{"compound": "Heusler GaMn2V", "method": "HSEsol", "magnetic moment [μB/atom]": 1.27, "experimental value": "saturation moment per atom = 0.47 μB (L21, at 4.2 or 5 K)"}
{"compound": "α-manganese molybdate", "method": "r²SCAN+rVV10", "cohesive energy [eV per atom]": 5.63}
{"compound": "chalcopyrite magnesium silicon phosphide", "method": "optB88-vdW", "formation energy [eV/atom]": -0.49}
{"compound": "Ba2Cl2Cu3O4", "space_group": "I4/mmm", "method": "RPBE", "longitudinal speed of sound [km/s]": 4.06, "transverse speed of sound [km/s]": 2.16, "Debye temperature [K]": 244}
{"compound": "CeSn3", "space_group": "Pm-3m", "method": "AM05", "elastic constant C33 [GPa]": 107, "elastic constant C44 [GPa]": 47.8, "elastic constant C66 [GPa]": 47.8}
{"compound": "CeS", "space_group": "Fm-3m", "method": "optB88-vdW", "volume [Å³/atom]": 23.4, "experimental value": "volume = 24.11 Å³/atom (diffraction)"}
{"compound": "AlRe2", "space_group": "I4/mmm", "method": "HSE06+D3", "formation energy [eV/atom]": -0.36}
{"compound": "RuO2", "space_group": "P42/mnm", "method": "PBE", "spin moment of Ru [μB]": 0.00}
{"compound": "calcite-type cobalt carbonate", "method": "revTPSS, Reuss's bound, as under hydrostatic pressure", "bulk modulus [GPa]": 121, "experimental value": "bulk modulus = 125 GPa (calcite structure, powder, 300 K, high-pressure energy-dispersive XRD)"}
{"compound": "Ge3Sc5", "space_group": "P63/mcm", "method": "vdW-DF2", "volume [Å³/atom]": 21.3}
{"compound": "bismuth zinc oxyborate", "space_group": "Pba2", "method": "B3LYP", "computed least direct gap [eV]": 4.36}
{"compound": "brannerite-type magnesium metavanadate", "method": "MS2", "volume [Å³/atom]": 11.2, "experimental value": "volume = 11.28 Å³/atom (diffraction)"}